Computed values

| compound | space group | system | functional | remark | result | measured |
|---|---|---|---|---|---|---|
| tetragonal Sn2TiO4 | P42/mbc | Sn-site Ga (Ga(Sn)), 1 in 8 | r2SCAN meta-GGA | - | calculated largest energy gap near the Fermi level 0.569 eV; calculated gap between the highest occupied and lowest unoccupied levels 0.569 eV | undoped Sn2TiO4 (P42/mbc): band gap = 1.5 eV (powder, surface photovoltage spectroscopy) |
| rhombohedral Cd3ZnSe3Te | R3m | - | DFT-LDA | - | calculated largest energy gap near the Fermi level 0.432 eV; calculated gap between the highest occupied and lowest unoccupied levels 0.432 eV | - |
| hexagonal Na3Ca3InP4 | P63mc | neutral P-site vacancy (V(P)) (4-fold site), 44-atom cell | PBEsol0 | doubtful: differences from other cells or methods may come from unequal k-meshes, smearings or other settings | calculated largest energy gap near the Fermi level 1.921 eV | - |
| monoclinic GaAl4P4As | Cm | - | r2SCAN+D3(BJ) | - | calculated largest energy gap near the Fermi level 1.831 eV; calculated gap between the highest occupied and lowest unoccupied levels 1.831 eV | - |